Computed values

r²SCAN+rVV10 run on Rb3Ac2PuSe6 [C2/m, No. 12] finished: absolute value of the spin moment μS at the Pu site (SOC included) = 4.67 Bohr magnetons, net μ_spin (SOC) = 4.85 μB per formula unit
r²SCAN run on AuGe(PO4)2 [C2/m, No. 12] finished: hole effective mass at 9° from [101] = 2.1 m_0, effective mass of holes in the b direction = 4.8 m_0, hole effective mass at 2° from [10−1] = 5.4 m_0
r²SCAN+rVV10 run on Rb3MgHg2Cl9 [P-3m1, No. 164] finished: EFG Vzz (Mg) = 0.078 ×10²¹ V/m², quadrupole asymmetry parameter for magnesium = 0.00, size of the Mg NMR quadrupolar coupling CQ = 0.373 MHz, max. NQR freq. (Mg) = 0.112 MHz
r²SCAN run on LiSr2BiO [P4/mmm, No. 123] finished: cell volume per atom = 24.0 Å3/atom
r²SCAN run on BaPt2B [Ima2, No. 46] finished: barium 5p occupation number per atom = 6.0, centroid of the occupied Ba 5p PDOS (EF = 0) = -13.84 eV, platinum 5d occupation number per atom = 9.0, centroid of the occupied Pt 5d PDOS (EF = 0) = -3.50 eV, boron 2p occupation number per atom = 2.6, centroid of the occupied B 2p PDOS (EF = 0) = -4.06 eV
r²SCAN run on Zr4As3P [R-3m, No. 166] finished: mean imaginary part of the interband dielectric function from 800 to 2500 nm = 28
r²SCAN+rVV10 run on francisite (BiCu3O2(SeO3)2Cl) finished: cell volume per atom = 14.5 Å3/atom; vs measured: volume = 14.73 Å³/atom (diffraction)
r²SCAN+rVV10 run on PbAc2Br2 [R-3m] finished: hole effective mass mh* in the (001) plane = 0.99 m_0, effective mass of holes in the c direction = 11 m_0
r²SCAN run on ZrTa2 [P63/mmc] finished: EFG Vzz (Zr) = -0.64 ×10²¹ V/m², quadrupole asymmetry parameter for zirconium = 0.00, size of the Zr NMR quadrupolar coupling CQ = 2.71 MHz, max. NQR freq. (Zr) = 0.813 MHz
r²SCAN run on HfTi3Pd12 [P4/mmm, No. 123] finished: DOS at the Fermi level = 0.30 per eV per atom
r²SCAN run on SrYCu10 [Pmmm, No. 47] finished: unscreened Drude plasma energy = 5.32 eV, minimum Drude plasma frequency over polarization directions = 3.89 eV, lowest plasmon energy = 7.52 eV, plasmonic quality factor −ε1/ε2 at 633 nm = 0.93, αs (opaque sample) = 28 %, visible light transmission (VLT) through a 10 nm film = 41 %
r²SCAN run on Sc4PdZnAl2 [R-3m, No. 166] finished: ΔHf = -0.55 eV/atom
r²SCAN run on Pb2PuO5 [C2/m, No. 12] finished: cell volume per atom = 16.9 Å3/atom
r²SCAN run on Sr3In8Sn3 [Immm, No. 71] finished: N_4d(EF) of Sr in states/(eV·Sr atom) = 0.27, N_5s(EF) of In in states/(eV·In atom) = 0.061, N_5p(EF) of In in states/(eV·In atom) = 0.26, N_5s(EF) of Sn in states/(eV·Sn atom) = 0.078, N_5p(EF) of Sn in states/(eV·Sn atom) = 0.32
r²SCAN+rVV10 run on AuCOCl [Cmcm, No. 63] finished: mean Au Bader volume = 23.4 Å³, mean C Bader volume = 8.7 Å³, mean O Bader volume = 19.2 Å³, mean Cl Bader volume = 29.3 Å³
r²SCAN run on Ba2Ag3ZnSn4 [P-4m2, No. 115] finished: EFG Vzz (Ba) = 3.83 ×10²¹ V/m², quadrupole asymmetry parameter for barium = 0.52, size of the Ba NMR quadrupolar coupling CQ = 21.9 MHz, max. NQR freq. (Ba) = 11.4 MHz, EFG Vzz (Zn) = -1.75 ×10²¹ V/m², quadrupole asymmetry parameter for zinc = 0.00